DFT results

HSEsol run on Cd2HgZn3Se6 (Cm) finished: computed largest gap near EF = 1.419 eV, computed occupied-unoccupied gap = 1.419 eV
HSEsol run on ordered Ge0.875Si0.125 (P21/m) finished: computed largest gap near EF = 0.509 eV, computed occupied-unoccupied gap = 0.509 eV
hybrid DFT (HSE06) run on Ca4BiTe2I (I4/mmm), Ge substituting for Bi, 1 in 4 (remark: doubtful) finished: computed largest gap near EF = 0.725 eV, computed occupied-unoccupied gap = 0.555 eV
HISS run on In2Ga2S3Se3 (C2) finished: computed largest gap near EF = 0.915 eV, computed occupied-unoccupied gap = 0.915 eV
HSE06+D3(BJ) run on In7GaSe8 (P3m1) finished: computed largest gap near EF = 1.104 eV, computed occupied-unoccupied gap = 1.104 eV
hybrid DFT (HSE06) run on TeO3 (P6322) finished: computed largest gap near EF = 1.796 eV, computed occupied-unoccupied gap = 1.796 eV; vs measured: TeO3 (VF3-type rhombohedral (phase I, beta-TeO3), R-3c): band gap = 3.25 eV (powder)
hybrid DFT (HSE06) run on Ga2AlAsSe3 (Cm), Hg substituting for Al, 1 in 6 (remark: doubtful: the run may have ended in a false, metastable or unconverged electronic or spin state) finished: computed largest gap near EF = 0.949 eV, largest single-site spin moment (m_max) = 0.160 Bohr magnetons
hybrid DFT (HSE06) run on SrI4 (P-1) finished: computed largest gap near EF = 2.400 eV, computed occupied-unoccupied gap = 2.400 eV
DFT-PBEsol run on beta-Y2Si2O7, substitutional Sc impurity at the Y site, dopant: Sc, 25% finished: computed largest gap near EF = 4.803 eV, computed occupied-unoccupied gap = 4.803 eV
evGW@r²SCAN run on Ga7AlP6As2 (Cmm2), substitutional B impurity at the Ga site (site 5 of 5), dopant: B, 7.14% finished: computed largest gap near EF = 1.726 eV, computed occupied-unoccupied gap = 1.726 eV
vdW-DF3-opt1 run on Cu2HfSSe2 (P-1), neutral Cu-on-Hf antisite, 24-atom cell finished: computed largest gap near EF = 0.475 eV, computed occupied-unoccupied gap = 0.000 eV
r²SCAN50 run on graţianite (MnBi2S4) (remark: not the ground state) finished: computed largest gap near EF = 4.223 eV, computed occupied-unoccupied gap = 4.223 eV, largest single-site spin moment (m_max) = 4.676 Bohr magnetons
TM run on ordered Cd0.625Zn0.375Se (P3m1), neutral Se-site vacancy (site 4 of 8), supercell of 48 atoms finished: computed largest gap near EF = 1.006 eV, computed occupied-unoccupied gap = 1.006 eV
r²SCAN+SOC run on InGaZnO4 (R3m) finished: computed largest gap near EF = 1.743 eV, computed occupied-unoccupied gap = 1.743 eV; vs measured: InGaZnO4 (phase not stated): band gap = 3.4 eV
r²SCAN0 run on KCN6O2 (P-1), substitutional P impurity at the C site, sublattice concentration 1/4 finished: computed largest gap near EF = 2.682 eV, computed occupied-unoccupied gap = 2.682 eV, total spin magnetic moment of the cell = 1 Bohr magnetons, largest single-site spin moment (m_max) = 0.174 Bohr magnetons
hybrid DFT (HSE06) run on perovskite ZnGeO3 (Pnma), substitutional Sn impurity at the Zn site, sublattice concentration 1/8 finished: computed largest gap near EF = 2.489 eV, computed occupied-unoccupied gap = 1.060 eV
N12-SX run on HfSn4S9Se, neutral antisite Se on the S sublattice (site 3 of 9) in a sheet, supercell of 30 atoms finished: computed largest gap near EF = 1.464 eV, computed occupied-unoccupied gap = 1.464 eV
hybrid DFT (HSE06) run on LiLuS2 (R-3m), neutral S-site vacancy, supercell of 28 atoms finished: computed largest gap near EF = 2.168 eV, computed occupied-unoccupied gap = 0.812 eV
DFT (r2SCAN) run on Cu2ZnSiS2Te2 (C2), substitutional Se impurity at the S site, sublattice concentration 1/8 finished: computed largest gap near EF = 1.034 eV, computed occupied-unoccupied gap = 1.034 eV
hybrid DFT (HSE06) run on Zn3Al2Se6 (R3) finished: computed largest gap near EF = 2.805 eV, computed occupied-unoccupied gap = 2.805 eV
DFT (r2SCAN) run on cubic Rb2TiF6 finished: computed largest gap near EF = 5.898 eV, computed occupied-unoccupied gap = 5.898 eV
hybrid DFT (HSE06) run on ScZn2BiO6 (R3), neutral antisite Sc on the Zn sublattice (site 1 of 2), supercell of 40 atoms finished: computed largest gap near EF = 2.611 eV, computed occupied-unoccupied gap = 0.952 eV, total spin magnetic moment of the cell = 1 Bohr magnetons, largest single-site spin moment (m_max) = 0.183 Bohr magnetons
DD-r²SCANH run on Ba2ZnO3 (C2/c) finished: computed largest gap near EF = 5.527 eV, computed occupied-unoccupied gap = 5.527 eV
sX-LDA run on spinel ZnGa2O4, substitutional Co impurity at the Ga site, sublattice concentration 1/8 finished: computed largest gap near EF = 4.584 eV, computed occupied-unoccupied gap = 4.584 eV